DFT results

| crystal | space group | case | functional | remark | result | observed |
|---|---|---|---|---|---|---|
| Ru2PtAl3 | P4/mmm | at 10 GPa | rMGGAC | - | D(E) averaged from about 0.2 eV below to about 0.2 eV above E_F 0.367 states/eV per atom | - |
| RbMnP | P4/nmm | - | DFT-LDA | doubtful: this method may have relaxed the cell to another structure than the given one | D(E) averaged from about 0.2 eV below to about 0.2 eV above E_F 1.217 states/eV per atom; max. atomic spin moment m_s 0.926 Bohr magnetons; MCA energy (positive for easy-axis anisotropy) 0.006 meV atom⁻¹; MAE density (easy axis if positive) 0.035 MJ/m³; local orbital moment on the most magnetic species 0.006 Bohr magnetons | ordered moment 3.87 μB (powder, for Mn, 12.5 K, neutron diffraction) |
| CrRu6Sn | P4/mmm | - | DFT-LDA | - | D(E) averaged from about 0.2 eV below to about 0.2 eV above E_F 1.285 states/eV per atom | - |
| Ge3Si4C3 | R3m | +1.5% uniaxial strain along [11-20] | rMS-RPBEl | - | D(E) averaged from about 0.2 eV below to about 0.2 eV above E_F 0.122 states/eV per atom | - |
| NiTi₃S₆ | R-3, #148 | - | PBEsol+SOC | - | D(E) averaged from about 0.2 eV below to about 0.2 eV above E_F 0.362 states/eV per atom | - |
| TaHf2P3 | Immm | at 3 GPa | SCAN | - | D(E) averaged from about 0.2 eV below to about 0.2 eV above E_F 0.482 states/eV per atom | - |
| In₄AuLiBa₂ | Amm2, #38 | - | AM05 | - | D(E) averaged from about 0.2 eV below to about 0.2 eV above E_F 0.510 states/eV per atom | - |
| Co₈Fe | I4/mmm, #139 | uniaxial strain ε = +2% along [100] | GGA-PBEsol | - | D(E) averaged from about 0.2 eV below to about 0.2 eV above E_F 1.058 states/eV per atom; spin polarization near the Fermi level -69.83 %; max. atomic spin moment m_s 2.560 Bohr magnetons; elastic strain energy 3.427 meV atom⁻¹; axial stress under uniaxial loading (tensile positive) 5.107 GPa | - |
| NiPtRu₄ | P3m1, #156 | - | v2-sregTM | - | D(E) averaged from about 0.2 eV below to about 0.2 eV above E_F 0.987 states/eV per atom | - |
| NbFePb₂O₆ | Fm-3m, #225 | in the Pb₂AlNbO₆ lattice | GGA-PBEsol | - | D(E) averaged from about 0.2 eV below to about 0.2 eV above E_F 0.389 states/eV per atom; spin polarization near the Fermi level -99.42 %; max. atomic spin moment m_s 0.911 Bohr magnetons | unstrained PbFe0.5Nb0.5O3 (alloy, rhombohedral perovskite, R3): ordered moment 2.55 μB (polycrystal, for Fe, 4.2 K, neutron diffraction) |
| Ru4AgGa5 | P4/mmm | - | HSE | - | D(E) averaged from about 0.2 eV below to about 0.2 eV above E_F 0.323 states/eV per atom | - |
| PbV₃ | Cmcm, #63 | - | MS-PBEl | - | D(E) averaged from about 0.2 eV below to about 0.2 eV above E_F 0.741 states/eV per atom | - |